First-principles data

When Mn4Fe6O15 [C2/c] is calculated with HSE06, the maximum local magnetic moment is 3.92 μ_B, the magnetization is 0.00 T and the magnetic energy difference ΔE = E_other − EFM (lowest-energy other order) is -169 meV per magnetic atom.

We ran r2SCAN on Cu5O4Sc [Pc, no. 7] and found that its maximum local magnetic moment is 0.56 μ_B, its magnetization is 0.00 T, its absolute value of the spin polarization at EF is 0.00 % and its magnetic energy difference ΔE = E_other − EFM (lowest-energy other order) is -48 meV per magnetic atom.

We ran r2SCAN on C2Fe2ScTh [P-4m2, no. 115] and found that its maximum local magnetic moment is 1.96 μ_B, its magnetization is 0.00 T, its absolute value of the spin polarization at EF is 0.00 % and its magnetic energy difference ΔE = E_other − EFM (lowest-energy other order) is -186.1 meV per magnetic atom.

When Ni5O24Sr15 [Pmmm, no. 47] is calculated with r2SCAN (remark: the magnetic order is undecided), the maximum local magnetic moment is 0.72 μ_B, the magnetization is 0.05 T, the absolute value of the spin polarization at EF is 58 % and the magnetic energy difference ΔE = E_other − EFM (lowest-energy other order) is 0.0 meV per magnetic atom.

We ran r2SCAN on S3Sr4 [I-43d, no. 220] and found that its maximum local magnetic moment is 0.14 μ_B, its magnetization is 0.13 T and its absolute value of the spin polarization at EF is 100 %.

We ran r2SCAN+U on NiO5V2 [C2/c, no. 15] and found that its maximum local magnetic moment is 1.67 μ_B, its magnetization is 0.00 T and its magnetic energy difference ΔE = E_other − EFM (lowest-energy other order) is -1 meV per magnetic atom.

We ran r2SCAN+rVV10 on GeNbTe4Ti [P-1, no. 2] (remark: the magnetic order is undecided) and found that its maximum local magnetic moment is 0.43 μ_B, its magnetization is 0.03 T, its absolute value of the spin polarization at EF is 15 % and its magnetic energy difference ΔE = E_other − EFM (lowest-energy other order) is 1 meV per magnetic atom.

We ran r2SCAN+U on O2W [Pbcn, no. 60] and found that its maximum local magnetic moment is 0.89 μ_B, its magnetization is 0.00 T and its magnetic energy difference ΔE = E_other − EFM (lowest-energy other order) is -25.7 meV per magnetic atom.

When Cu2HfO5 [P21] is calculated with r2SCAN (remark: the magnetic order is undecided), the maximum local magnetic moment is 0.55 μ_B, the magnetization is 0.00 T and the absolute value of the spin polarization at EF is 0.00 %.

We ran r2SCAN on Cu2O4Ti [P2, no. 3] and found that its maximum local magnetic moment is 0.60 μ_B, its magnetization is 0.00 T and its magnetic energy difference ΔE = E_other − EFM (lowest-energy other order) is -54 meV per magnetic atom.

When Co2FeO6Os [R3, no. 146] is calculated with r2SCAN+U, the maximum local magnetic moment is 3.84 μ_B and the magnetization is 0.22 T.

We ran r2SCAN+U on GeO4V [Cmmm, no. 65] and found that its maximum local magnetic moment is 0.79 μ_B, its magnetization is 0.00 T and its magnetic energy difference ΔE = E_other − EFM (lowest-energy other order) is -12 meV per magnetic atom.

We ran r2SCAN on NiPd2 [Immm, no. 71] and found that its maximum local magnetic moment is 1.13 μ_B, its magnetization is 0.45 T, its absolute value of the spin polarization at EF is 68 % and its magnetic energy difference ΔE = E_other − EFM (lowest-energy other order) is 61 meV per magnetic atom.

We ran HSE06 on F5Fe3O2 [P21/c, no. 14] and found that its maximum local magnetic moment is 4.04 μ_B, its magnetization is 0.00 T and its magnetic energy difference ΔE = E_other − EFM (lowest-energy other order) is -172 meV per magnetic atom.

When La3O6Ti [P1, no. 1] is calculated with r2SCAN+U, the maximum local magnetic moment is 0.65 μ_B, the magnetization is 0.00 T and the magnetic energy difference ΔE = E_other − EFM (lowest-energy other order) is -5 meV per magnetic atom.

When Au2IrO5Pt2 [Pmn21, no. 31] is calculated with r2SCAN (remark: the magnetic order is undecided), the maximum local magnetic moment is 0.37 μ_B, the magnetization is 0.07 T, the absolute value of the spin polarization at EF is 39 % and the magnetic energy difference ΔE = E_other − EFM (lowest-energy other order) is -1 meV per magnetic atom.

We ran r2SCAN on FeInMg3N4 [Pc, no. 7] and found that its maximum local magnetic moment is 3.32 μ_B, its magnetization is 0.00 T and its magnetic energy difference ΔE = E_other − EFM (lowest-energy other order) is -550 meV per magnetic atom.

When Fe3I4S [P1, no. 1] is calculated with r2SCAN+U+rVV10, the maximum local magnetic moment is 3.44 μ_B, the magnetization is 0.00 T and the magnetic energy difference ΔE = E_other − EFM (lowest-energy other order) is -56 meV per magnetic atom.

When CuO4Ru [P2/c, no. 13] is calculated with r2SCAN+rVV10, the maximum local magnetic moment is 1.02 μ_B, the magnetization is 0.20 T and the absolute value of the spin polarization at EF is 99 %.

When Co6LiP4 [P-6m2, no. 187] is calculated with r2SCAN, the maximum local magnetic moment is 0.64 μ_B, the magnetization is 0.00 T, the absolute value of the spin polarization at EF is 0.00 % and the magnetic energy difference ΔE = E_other − EFM (lowest-energy other order) is -9 meV per magnetic atom.

When Mn2NiSi3 [P212121, no. 19] is calculated with r2SCAN, the maximum local magnetic moment is 2.20 μ_B, the magnetization is 0.00 T, the absolute value of the spin polarization at EF is 0.00 % and the magnetic energy difference ΔE = E_other − EFM (lowest-energy other order) is -26 meV per magnetic atom.

When Hf2V5Ni3 [P2/m] is calculated with r2SCAN, the maximum local magnetic moment is 1.18 μ_B, the magnetization is 0.10 T, the absolute value of the spin polarization at EF is 6 % and the magnetic energy difference ΔE = E_other − EFM (lowest-energy other order) is -14 meV per magnetic atom.

When OScSr [Cmcm, no. 63] is calculated with r2SCAN, the maximum local magnetic moment is 0.08 μ_B, the magnetization is 0.00 T and the absolute value of the spin polarization at EF is 0.00 %.

When Cr2Se3 [P-31c, no. 163] is calculated with r2SCAN, the maximum local magnetic moment is 3.02 μ_B, the magnetization is 0.68 T, the absolute value of the spin polarization at EF is 99 % and the magnetic energy difference ΔE = E_other − EFM (lowest-energy other order) is 14 meV per magnetic atom. In experiments on Cr2Se3 (R-3), the ordered moment is 2.6 μB (for Cr, 6.5 K, quoted from the magnetic structure study of Adachi et al.).